Calculated properties

Crystal & Space group & Case & measured & Method & Remark & Result \\
\hline
IBrCl2 & P-1 & - & - & rev-vdW-DF2 & - & enthalpy of formation -0.24 eV/atom \\
Cs2FeCrS4 & C2/m & - & - & r2SCAN+rVV10 & - & atomic volume 28.6 A^3/atom \\
CuSnF6 & P-1 & - & - & r²SCAN & - & density 4.70 g/cm3; formation energy ΔEcp relative to the most competing phases -50 meV/atom; cohesive energy per atom 3.90 eV/atom \\
Cu2GeTe3 & Imm2 & - & Cu2GeTe3 (phase not stated): formation enthalpy = -92 kJ/mol (298 K, EMF) & HSE06 & - & enthalpy of formation -0.19 eV/atom \\
cubic double perovskite BYNO & - & - & - & HSE06 & - & enthalpy of formation -3.21 eV/atom \\
Na3Co3Te2O12 & P-1 & - & - & r2SCAN+rVV10 & the magnetic order is undecided & magnetic moment per atom 0.20 μB/atom \\
Ir1 O4 Rh1 & P2₁/c & - & - & r²SCAN & - & highest magnetic moment on any atom 0.05 Bohr magnetons; spontaneous magnetization 0.03 T; magnitude of the spin polarisation of the Fermi-level density of states 1 % \\
parakeldyshite (Na2ZrSi2O7) & P-1 & - & - & r²SCAN & - & calculated electronic band gap 5.42 eV \\
ordered CaGeI₀.₅Cl₂.₅ & P3m1 & - & - & r²SCAN & - & density 2.88 g/cm3; formation energy ΔEcp relative to the most competing phases 37 meV/atom; cohesive energy per atom 3.76 eV/atom; total DOS at the Fermi energy 0.01 per eV per atom \\
Fe2 Mo3 O8 & Cm & - & Fe2 Mo3 O8 (P63mc): band gap = 1.08 eV (300 K, ellipsometry) & r2SCAN+U & - & calculated electronic band gap 1.36 eV \\
V3O5(OH) & Cm & transition: Curie & - & PBE linear response, Monte Carlo & - & TC from linear-response Jij 675 K \\
Cs1 Fe1 K2 O4 & Fmm2 & - & - & r2SCAN+U & - & magnetic moment per atom 0.00 μB/atom \\
Sc3Zr6In & P21/m & - & - & r²SCAN & - & compression modulus 82 GPa \\
As2 Ga1 Na1 Rb2 & Ibam & - & - & rev-vdW-DF2 & - & magnetic moment per atom 0.00 μB/atom \\
rubidium periodate & I4₁/a & - & - & diffusion Monte Carlo on cohesion (with LDA's fixed nodes) & - & atomisation energy per atom calculated with diffusion QMC 2.89 eV/atom \\
N1 Re3 & P6̄m2 & spin-paired calculation & N1 Re3 (hexagonal, P-6m2): bulk modulus = 395 GPa (powder, experimental bulk modulus from cited work) & r²SCAN & - & compression modulus 417 GPa \\
IrSeI & F-43m & - & - & r2SCAN+D4 & - & magnetic moment per atom 0.00 μB/atom \\
Hg1 K1 O1 & I4/mmm & start: r²SCAN & - & GW (G₀W₀@r2SCAN) & - & calculated electronic band gap 2.76 eV \\
Ca1 F4 Fe2 Te1 & R3̄m & - & - & r2SCAN+U & - & highest magnetic moment on any atom 3.40 Bohr magnetons; spontaneous magnetization 0.00 T; lowest energy among non-FM spin configurations, referenced to FM -69 meV per magnetic atom \\
Ca2 Mn1 N2 & I4/mmm & - & - & r2SCAN+rVV10 & - & enthalpy of formation -0.90 eV/atom \\
gallium triiodide & C2/m & - & GaI3 (P21/c): volume = 41.08 Å³/atom (diffraction) & r2SCAN+D4 & - & atomic volume 44.8 A^3/atom \\
cesium hexabromoselenate & Fm3̄m & - & - & HSE06 & - & calculated electronic band gap 2.47 eV \\
ScCo2B2 & I4/mmm & - & - & PBE & - & magnetic moment per atom 0.00 μB/atom \\
Br6 Cd1 Mo1 & C2 & - & - & r2SCAN+rVV10 & - & atomic volume 29.6 A^3/atom \\